Formula & Symmetry & System & experimental value & Theory & Cell volume per atom [A^3/atom] \\
\hline
In2GaAlO6 & P-6m2 & -1% biaxial strain in the (11-20) plane & - & PBEsol & 11.1 \\
Cs2Sn4Cl5Br5 & Cm, monoclinic & +1.2% axial strain in the [100] direction & - & PET-OMAD-S (machine-learned potential) & 31.5 \\
V2WTiO8 & Pm & - & - & PW91 & 10.7 \\
YNi4Ga8 & I4/mmm, tetragonal & - & - & PBE & 14.7 \\
WReO6 & P4/mmm, tetragonal & P = 9 GPa & - & PET-MAD-S 1.6 (machine-learned potential) & 12.9 \\
Al5PAs4 & R3m, rhombohedral & - & - & vdW-DF-cx & 22.9 \\
SrCaPb2O6 & Imm2, orthorhombic & - & - & SevenNet-l3i5 (machine-learned potential) & 15.0 \\
Hf3O & R-3c & - & - & r²SCAN & 17.1 \\
SnSiO4 & Pmma, orthorhombic & - & - & PBE & 22.6 \\
CsCl-type RuTi & - & - & volume 14.47 Å³/atom (diffraction) & r²SCAN & 14.5 \\
Pb5S2Se3 & R-3m, rhombohedral & +0.5% axial strain in the [11-20] direction & - & LDA & 26.0 \\
orthorhombic calcium fluoride & - & - & CaF2 (Fm-3m): volume 13.58 Å³/atom (diffraction) & PW91 & 12.8 \\